{"formula": "Mo2Ru", "sg": "#164", "xc": "MACE-MPA-0 (machine-learned potential)", "E_form [eV per atom]": 0.17}
{"formula": "MgVAsO6", "sg": "Cm", "case": "at 4.5 GPa", "xc": "GLLB-SC", "remark": "doubtful", "me* [mₑ]": 4.63}
{"formula": "NbO6RuSr2", "sg": "#123", "case": "-1.6% equibiaxial strain in (110)", "xc": "PBE", "mean atomic volume [Å^3/atom]": 12.7}
{"formula": "Mg2O8Pd3", "sg": "#186", "case": "[1-100]–[0001] shear strain: +3.38%", "xc": "PBEsol", "energy relative to the unstrained structure [meV per atom]": 1.694, "tangential stress [GPa]": 1.425}
{"formula": "trigonal Te", "sg": "#152", "xc": "r2SCAN+rVV10", "mean atomic volume [Å^3/atom]": 34.3, "measured": "volume 33.77 Å³/atom (diffraction)"}
{"formula": "wurtzite BeS", "xc": "GW (G0W0 from PBE)", "calculated lowest direct bandgap [eV]": 6.654}
{"formula": "CuGa2N4Sn", "sg": "#187", "xc": "PET-MAD-S 1.6 (machine-learned potential)", "G_Hill [GPa]": 68.75, "E_Hill [GPa]": 182.8, "elastic stiffness constant C11 [GPa]": 315.8, "elastic stiffness constant C12 [GPa]": 205.3, "elastic stiffness constant C13 [GPa]": 92.70, "elastic stiffness constant C33 [GPa]": 246.6}
{"formula": "TiSnO4", "sg": "Pnc2", "xc": "GW (G0W0 from PBE)", "calculated lowest direct bandgap [eV]": 4.223}